First-principles data

AgAlLaY in No. 216 by HSE -> theoretical energy band gap 0.0 eV
In10LaLi2Pr in No. 139 by PBEsol+U (remark: doubtful: it includes the strain energy of another functional's geometry) -> mixing enthalpy with respect to P4/mmm LaLiIn5 and P4/mmm PrLiIn5 27.87 meV atom⁻¹
Chevrel-phase Mo3Te4, Ag on the Mo site, 1-in-12 replacement by r²SCAN -> unit-cell edge length a 10.52 Å, cell length c 11.74 Å, doped-site bond distance d_avg, averaged over the 9 nearest neighbours 2.898 Å, relative change in volume per atom -0.640 %
S2Sb4SeTe3 in No. 8, two-dimensional structure, number of layers: 1 by HSE06+D3(BJ) (remark: doubtful) -> valence band maximum below the vacuum level 6.3 eV
MgCu3Zn2, (10-10) film, about 11 Å thick, with Ni for the outermost Cu by SG4 -> DOS near EF (about ±0.2 eV) 0.410 states/eV per atom
In3NP2 in No. 119, Fe on the In site (next to 2 N and 2 P), 1-in-15 replacement by GGA-PBEsol (remark: doubtful: the moment doesn't fit the electron count, so bands are partly filled on this k-mesh) -> theoretical E_gap (HOMO-LUMO) 0.000 eV
Mo3Si4Ti2 in No. 14, Bi on the Si site (next to 4 Mo, 1 Si and 4 Ti), 1-in-16 replacement by HSE -> substitution energy 3.4 eV
inverse Heusler AlCoFe2 by optB86b-vdW -> DOS near EF (about ±0.2 eV) 0.789 states/eV per atom, mean magnitude of the group velocity on the Fermi surface 2.173 10⁵ m/s, spin polarisation of the electronic states near the Fermi level -23.88 %, maximum site-projected spin moment 2.447 μB
FPRaZn in No. 129, Ba on the Ra site, Ba doping level: 12.5% by r²SCAN -> theoretical maximum bandgap in the neighbourhood of the Fermi energy 0.616 eV, theoretical E_gap (HOMO-LUMO) 0.616 eV
Bi2Hf3ZnZr3 in No. 157, neutral Bi-on-Zr antisite, relative to the pure elements, supercell of 27 atoms by PET-OMat-S (machine-learned potential) -> defect formation energy 1.9 eV
Sb3Te4Y8 in No. 12, P on the Te site (site 3 of 3), 1-in-8 replacement by r2SCAN+SOC (remark: doubtful: it includes the strain energy of another functional's geometry) -> substitution energy -0.9 eV
Co4Rh(001) slab in No. 139, slab thickness = 8.7 Å by r²SCAN -> work function Φ 4.2 eV
Hg3Te4Zn(11-20) slab in No. 160, slab thickness = 9.1 Å by r²SCAN -> theoretical energy band gap 1.2 eV
BaNi2Si in No. 194, neutral missing Si atom, 32-atom host supercell by GGA-PBEsol -> DOS near EF (about ±0.4 eV) 0.701 states/eV per atom
Fe3Mn(100) slab in No. 139, slab thickness = 6.9 Å by GGA-PBEsol (remark: doubtful) -> work function Φ 4.8 eV
Mo2S10W3, neutral W-on-Mo antisite (site 1 of 2) in a sheet, 30-atom host supercell by BLYP -> valence band maximum below the vacuum level 5.5 eV
LuPb2 in No. 139 by r²SCAN -> DOS near EF (about ±0.2 eV) 0.817 states/eV per atom, mean magnitude of the group velocity on the Fermi surface 6.895 10⁵ m/s
CoFeMnPt in No. 99, Ni on the Mn site (next to 1 Co, 8 Fe and 5 Mn), Ni doping level: 16.7% by TM -> DOS near EF (about ±0.4 eV) 0.965 states/eV per atom, spin polarisation of the electronic states near the Fermi level -9.27 %, total spin moment per cell 42.62 μB, maximum site-projected spin moment 3.180 μB
BCP2Ru4Y2 in No. 12 by GGA-PBEsol -> bulk elastic modulus 204 GPa
wolframite-type MgO4W, Na on the Mg site, 1-in-4 replacement by HSE -> theoretical maximum bandgap in the neighbourhood of the Fermi energy 3.365 eV, theoretical E_gap (HOMO-LUMO) 1.279 eV, total spin moment per cell 1 μB, maximum site-projected spin moment 0.412 μB [experiment: MgO4W (P2/c): optical gap = 4.17 eV (at an unstated temperature, by ultraviolet–visible spectroscopy, on a sample made by solid-state reaction)]
φ-AgIn2 in No. 140, Hf on the In site, 1-in-16 replacement by r²SCAN -> substitution energy 0.5 eV
AgC4N3 in No. 46, Cu on the Ag site, 1-in-4 replacement by LDA+U -> theoretical maximum bandgap in the neighbourhood of the Fermi energy 2.755 eV, theoretical E_gap (HOMO-LUMO) 2.755 eV
In5Rh2Zn in No. 84, neutral missing In atom (2-fold site), 32-atom host supercell by GGA-PBEsol -> DOS near EF (about ±0.4 eV) 0.385 states/eV per atom
ZrP2O6F2 in P-3m1, sheet, 1 layer by rVV10 -> valence band maximum below the vacuum level 8.1 eV